First-principles data

Calculations on KSbSe2 (space group P-1) with LAK (remark: it relaxed far from the starting structure) yield a unit-cell edge length a of 6.584 Å, a lattice constant b of 6.556 Å, a c lattice constant of 12.529 Å, an α of 90.42 °, a lattice parameter β of 95.70 ° and a γ of 90.29 °.
With rVV10, we obtain for Ag3PO4 (space group P-43n) a unit-cell edge length a of 6.088 Å. In the lab, Ag3PO4 (P-43n) shows a = 6.01 Å (H2_1, diffraction).
Calculations on altaite (lead telluride) with HSE yield a unit-cell edge length a of 6.514 Å. In experiments on it, a = 6.454 Å.
With LAK, we obtain for B2 LuIr a unit-cell edge length a of 3.385 Å. Measurements on LuIr (Pm-3m) find a = 3.33 Å (CsCl type).